Computed values

MACE-MPA-0 (machine-learned potential) run on Ga3Ge2 (space group R-3m) (remark: doubtful: it relaxed to a cell whose proportions differ from the given one's by over 8%) finished: formation enthalpy = 0.11 eV atom⁻¹
DD-r²SCANH run on changchengite (BiIrS), ε_[001] = -1.2%, uniaxial finished: calculated minimum direct band gap = 1.578 eV
r2SCAN meta-GGA run on B2Ga2N3Sb (space group R3m) finished: density of electronic states g(E) within roughly 0.2 eV on either side of the Fermi level = 0.115 states/eV per atom
rev-vdW-DF2 run on P2S6V (space group R3) finished: density of electronic states g(E) within roughly 0.2 eV on either side of the Fermi level = 0.539 states/eV per atom, spin polarisation near the Fermi level = 100 %, largest single-site spin moment (m_max) = 1.143 μB
PET-MAD-S 1.6 (machine-learned potential) run on HfNi4S4 (space group I-42m) finished: cell volume per atom = 16.3 Å³ per atom
DFT-LDA run on carbon dioxide-III (space group Cmce), at 1 GPa finished: m_e* = 1.52 m_e
DFT (PBEsol) run on SrLaGaO4 (strontium lanthanum gallate) (space group I4mm) finished: cell volume per atom = 13.1 Å³ per atom
r2SCAN meta-GGA run on NiPtSi2Ti2 (space group R3m), ε_[11-20] = +1.2%, uniaxial finished: strong-absorption edge at α = 10 × 10⁴ cm⁻¹ = 1.588 eV, R(589 nm) = 54.88 %, real part of the complex refractive index at 589 nm = 5.775, extinction coefficient at 589 nm = 2.302, real part of the complex refractive index at 193 nm = 2.006, extinction coefficient at 193 nm = 2.411
GW (G0W0@r²SCAN) run on Ca5O4Se (space group C2/m) finished: calculated band gap E_g = 3.57 eV
HSE06 hybrid DFT run on Fe3GaN (space group Cmcm), (001) in-plane biaxial strain of +1.5% (remark: doubtful) finished: strain energy per atom = 1.285 meV per atom, ⟨σ_∥⟩ (tension positive) = 1.557 GPa
r²SCAN-L run on Lu6In2O (space group Fm-3m), +2% biaxial strain in the (001) plane finished: calculated band gap E_g = 0.00 eV
MN12-SX run on BeCdHgSe3 (space group Cm) finished: calculated minimum direct band gap = 1.466 eV, directionally averaged hole effective mass (harmonic mean) = 0.303 m_e
RPA@r²SCAN run on K2NiH4 (space group I4/mmm) finished: formation enthalpy = -0.20 eV atom⁻¹
DFT (PBEsol) run on PbSn4Te5 (space group R-3m) finished: cell volume per atom = 31.6 Å³ per atom
LAK run on Ag2As2BaMgO8 (space group P-3), in the unit cell of BaMgAg2V2O8 (remark: doubtful) finished: directionally averaged hole effective mass (harmonic mean) = 2.063 m_e
HSE06+D3 run on C3H3BrO2 (space group Cmc21), at 3 GPa finished: a-axis lattice constant = 5.876 angstrom, cell parameter along the b axis = 10.19 angstrom, lattice parameter c = 6.315 angstrom, density ρ = 2.652 g/cc, mean NN distance = 1.205 angstrom, shortest H nearest-neighbour distance = 1.014 angstrom; vs experiment: C3H3BrO2 (Cmc21): a = 6.503, b = 10.85, c = 6.429 Å (291 K, diffraction, on the paper's own axes)
DFT (PBEsol) run on Cd2Pd3Sc (space group P4/mmm) (remark: without LO-TO splitting) finished: highest Γ-point phonon frequency = 253 cm^-1
BLYP run on Mn3Sn2 (space group Pnma), +5.4% shear strain between [100] and [010] finished: density of electronic states g(E) within roughly 0.4 eV on either side of the Fermi level = 0.910 states/eV per atom, spin polarisation near the Fermi level = -7.59 %, largest single-site spin moment (m_max) = 2.541 μB; vs experiment: unstrained Mn3Sn2 (Pnma): ordered moment 2.3 μB (powder, for Mn, neutron diffraction at low temperature)
MACE-MPA-0 (machine-learned potential) run on GeMgPb2Te4 (space group Cmmm), at 4 GPa finished: cell volume per atom = 29.2 Å³ per atom
r2SCAN meta-GGA run on Ta3NbO10 (space group P1), -3% uniaxial strain along [100] finished: strain energy per atom = 6.047 meV per atom, longitudinal stress in uniaxial tension (+) or compression (−) = -5.071 GPa
evGW0@r²SCAN run on CdMgSe3Zn (space group P63mc), at 3 GPa finished: calculated band gap E_g = 2.60 eV
optB86b-vdW run on NiFe (space group Pm-3m) finished: density of electronic states g(E) within roughly 0.2 eV on either side of the Fermi level = 1.577 states/eV per atom, average v_F = 2.382 10⁵ m/s, spin polarisation near the Fermi level = -82.77 %, largest single-site spin moment (m_max) = 2.693 μB; vs experiment: Fe0.5Ni0.5 (alloy, Fm-3m): ordered moment 2.6 μB (for Fe, neutron diffraction and magnetometry)
rVV10 run on C26H16Te2 (space group P2/c) finished: lowest optical phonon frequency at Γ (imaginary shown as negative) = 14.54 cm^-1
HSE06 hybrid DFT run on Co3MoW2 (space group Pmm2), (010) in-plane biaxial strain of +1.2% (remark: doubtful: the k-mesh, or the interpolation on it, may be too coarse) finished: density of electronic states g(E) within roughly 0.2 eV on either side of the Fermi level = 0.640 states/eV per atom
SevenNet-l3i5 (machine-learned potential) run on MnPd2Co (space group I4/mmm) (remark: without LO-TO splitting) finished: highest Γ-point phonon frequency = 194 cm^-1
optB86b-vdW run on PtPdAgGa (space group P4mm) finished: cell volume per atom = 15.3 Å³ per atom
HSE06+D3(BJ) run on Te2SbAsCl2 (space group Cm) finished: cell volume per atom = 27.6 Å³ per atom
rev-vdW-DF2 run on LiH3NI (space group P21) finished: cell volume per atom = 15.9 Å³ per atom
HSE06 hybrid DFT run on HfIn2O7Si (space group Cm), ε_[001] = -0.8%, uniaxial finished: a-axis lattice constant = 6.586 angstrom, cell parameter along the b axis = 8.883 angstrom, lattice parameter c = 5.176 angstrom, density ρ = 6.131 g/cc, mean NN distance = 1.825 angstrom, shortest In nearest-neighbour distance = 2.041 angstrom
r2SCAN meta-GGA run on GeNi3PdSi3 (space group R3), ε_[11-20] = +1%, uniaxial finished: lattice parameter c = 8.180 angstrom, density ρ = 7.371 g/cc, mean NN distance = 2.383 angstrom, shortest Pd nearest-neighbour distance = 2.472 angstrom, maximum distance from Pd to its first-shell neighbors = 2.904 angstrom, mean strain normal to the load axis = -0.398 %
r²SCAN+rVV10 run on Po3Se8W (space group R-3m) finished: density ρ = 6.961 g/cc, mean NN distance = 2.679 angstrom, a-axis lattice constant = 8.059 angstrom, lattice parameter c = 18.35 angstrom, avg. NN distance at the Po site (6 neighbors) = 2.882 angstrom
HSE06 hybrid DFT run on InLu5N6 (space group C2/m) finished: calculated minimum direct band gap = 2.469 eV, directionally averaged hole effective mass (harmonic mean) = 0.405 m_e